crystal; symmetry; system; experiment; functional; remark; result
In2AlPSb2; P3m1; -; -; MACE-MPA-0 (machine-learned potential); without LO-TO splitting; highest-frequency Γ mode without LO–TO splitting 384 1/cm
A15 Mo3Ga; Pm-3n; pressure: 3 GPa; Mo3Ga (Pm-3n) at ambient pressure: volume 15.05 Å³/atom (2 K, diffraction); PBEsol; -; cell volume per atom 14.6 Å^3/atom
CuPt-ordered In2AsSb; R3m; -; InAs0.50Sb0.50 (alloy, zinc blende, F-43m): band gap 0.11 eV (film, 5 K, magneto-infrared transmission); HSE03; -; calculated band gap Eg 0.00 eV
Nb-W-Mo compound Nb3WMo3; R3m; -; -; LDA; -; density of states within about 0.2 eV of the Fermi energy 0.857 states/eV per atom
Sr-Ag-Al compound Sr5Ag4Al; P4/mmm; -; -; r2SCAN; -; density of states within about 0.2 eV of the Fermi energy 0.765 states/eV per atom
NaP2BiSe6; P21; -; -; PBE; doubtful: the k-points may have missed a band edge, or a crossing of bands; calculated direct band gap 1.834 eV
HfSi6C7; R3m; -; -; PET-OMAD-S (machine-learned potential); without LO-TO splitting; highest-frequency Γ mode without LO–TO splitting 893 1/cm
potassium lanthanum telluride KLaTe2; R-3m; uniaxial strain ∥ [1-100]: -3%, transverse dimensions constant; -; PBEsol; -; static k value 12.9